With PBE0@PBE, we obtain for a freestanding sheet of Pt2SnS2Te3Se (uniaxial strain of +2.4% parallel to the shortest primitive vector) a computed lowest direct band-gap energy E_dir of 2.481 eV.

With r²SCAN+D3(BJ)-ATM, we obtain for wurtzite ZnS in P63mc an atomic volume of 19.4 A^3/atom. As measured, ZnS (P63mc) has a volume of 19.81 Å³/atom (diffraction).

Calculations on Ge5Si in Imm2 (uniaxial [100] strain of -3%, laterally clamped) with GFN1-xTB (tight binding) (remark: without LO-TO splitting) yield a highest-frequency Γ mode without LO–TO splitting of 339 cm⁻¹.

Calculations on AlBNP in P3m1 (+1% isotropic strain within the (0001) plane) with GW (G0W0@PBE) yield a computed lowest direct band-gap energy E_dir of 2.217 eV.

Calculations on delta-TaN with GGA-PBE yield a bulk modulus K of 330 GPa. In the lab, TaN (phase not stated) shows a bulk modulus of 288 GPa.

Calculations on MgSn in Fm-3m with PET-OMat-S (machine-learned potential) (remark: doubtful: the cell is unstable against strain in DFT) yield an elastic stiffness coefficient c11 of 93.74 GPa, an elastic stiffness coefficient c12 of 27.91 GPa and an elastic stiffness coefficient c44 of -4.07 GPa.

Calculations on a freestanding sheet of ZrHf2S4Se2 (uniaxial Δa/a0 = +3.2% at fixed transverse dimensions, with a the shortest lattice vector) with HSE06@PBE yield a computed lowest direct band-gap energy E_dir of 2.276 eV.

With GGA-PBE, we obtain for KCu2Se2 in I4/mmm (at 1.5 GPa) an atomic volume of 21.3 A^3/atom. Experiment gives KCu2Se2 (Fmmm) at ambient pressure a volume of 21.91 Å³/atom (diffraction).

Calculations on Ga5CuSe8 in P-42m (uniaxial [110] strain of -3.6%, laterally clamped) with GGA-PBEsol yield an E_strain of 9.963 meV per atom and a uniaxial tensile stress (negative in compression) of -3.904 GPa.

Calculations on SiMoN2H4 in Amm2 with GLLB-SC yield an electron effective mass m* of 1.80 m_e.

Calculations on B1 CaSe with GGA-PBEsol (remark: without LO-TO splitting) yield a highest-frequency Γ mode without LO–TO splitting of 182 cm⁻¹. In experiments on CaSe (Fm-3m), the highest zone-centre phonon is 168 cm⁻¹ (single crystal, infrared reflection).

With PET-MAD-S 1.6 (machine-learned potential), we obtain for CdSiAs2 in R3m (remark: without LO-TO splitting) a highest-frequency Γ mode without LO–TO splitting of 434 cm⁻¹.

With GGA-PBE, we obtain for PtBaGe in P2_13 a N(E) within ~0.4 eV of EF of 0.289 states/eV per atom.

With SevenNet-l3i5 (machine-learned potential), we obtain for AlRuSc2O6 in P4/mmm a lowest zone-center optical phonon frequency (negative if imaginary) of -307.7 cm⁻¹.

Calculations on CrB-type CaSi in Cmcm with SevenNet-0 (machine-learned potential) (remark: without LO-TO splitting) yield a highest-frequency Γ mode without LO–TO splitting of 294 cm⁻¹. As measured, CaSi (Cmcm) has a highest zone-centre phonon of 355.9 cm⁻¹ (film, micro-Raman at room temperature).

Calculations on VW3Si5 in Imm2 with GGA-PBE yield a computed energy band gap of 0.00 eV.

With RPBE, we obtain for Zn6O4SeS in P-3m1 a N(E) within ~0.4 eV of EF of 0.091 states/eV per atom.

Calculations on 1T-CrSe2 (+3% isotropic strain within the (0001) plane) with LDA yield a N(E) within ~0.2 eV of EF of 0.644 states/eV per atom, a mean magnitude of the group velocity on the Fermi surface of 3.494 10⁵ m/s, a spin polarisation in the vicinity of the Fermi level of 70.20 % and a highest spin magnetic moment among all atomic sites of 2.355 μ_B.

With LDA, we obtain for AlMn3C in Pm-3m (at p = 10 GPa) a N(E) within ~0.2 eV of EF of 0.866 states/eV per atom, a spin polarisation in the vicinity of the Fermi level of -6.97 % and a highest spin magnetic moment among all atomic sites of 1.058 μ_B. In the lab, AlMn3C (perovskite type, Pm-3m) at ambient pressure shows an ordered moment of 1.25 μB (for Mn).

Calculations on CoNiNa2As2 in P-4m2 (-1.5% isotropic strain within the (110) plane) with GGA-PBE yield an atomic volume of 17.7 A^3/atom.

With GGA-PBEsol, we obtain for BAlN2 in Cm a shortest Al–X distance (X any atom) of 1.803 Å.

With GGA-PBEsol, we obtain for Ta2S5 in Pmm2 an atomic volume of 22.0 A^3/atom.

Calculations on SnTiBa2O6 in Pmm2 with GGA-PBE (remark: doubtful) yield a hole effective mass (harmonic mean over directions) of 1.125 m_e.

With MACE-MPA-0 (machine-learned potential), we obtain for KTiHf2O6 in Fm-3m a longitudinal wave velocity of the polycrystalline aggregate of 6.365 km s⁻¹, a polycrystalline shear wave velocity of 3.452 km s⁻¹ and a Debye temperature from elastic wave velocities of 477.8 K.

Calculations on SnAuMgAg in F-43m (at p = 4.5 GPa) with r²SCAN yield a N(E) within ~0.2 eV of EF of 0.264 states/eV per atom and a mean magnitude of the group velocity on the Fermi surface of 9.201 10⁵ m/s.

With GGA-PBEsol, we obtain for InSb in P-6m2 an atomic volume of 26.0 A^3/atom. In experiments on InSb (F-43m), the volume is 33.85 Å³/atom (diffraction).

With PW91, we obtain for GeHf2O6 in C222 ((100) biaxial strain, ε∥ = +2%, ε⊥ = 0) an electron effective mass m* of 0.71 m_e.

Calculations on PbSi4C3Ge2 in P3m1 with GGA-PBEsol yield an atomic volume of 15.0 A^3/atom.

With GGA-PBE, we obtain for PtPdSi2 in Cc a N(E) within ~0.4 eV of EF of 0.265 states/eV per atom and a relative energy vs. P21/m ordering of 3.353 meV per atom.

With HSE, we obtain for a freestanding sheet of MoS2 (uniaxial strain εyy = +1.6%, y in-plane and ⊥ shortest lattice vector) a computed lowest direct band-gap energy E_dir of 2.071 eV.

Calculations on ordered InP0.5As0.5 in P3m1 with GFN1-xTB (tight binding) yield an arithmetic mean of the Voigt and Reuss shear moduli of 19.56 GPa, a VRH Young's modulus of 52.98 GPa, an elastic stiffness coefficient c11 of 88.34 GPa, an elastic stiffness coefficient c12 of 48.96 GPa, an elastic stiffness coefficient c13 of 40.55 GPa and an elastic stiffness coefficient c33 of 109.4 GPa.

Calculations on ordered Zn0.5Cd0.5Ge0.5Si0.5O3 in R3 (under uniaxial strain of +1% in the [0001] direction) with HSE06@PBE yield a computed energy band gap of 4.14 eV.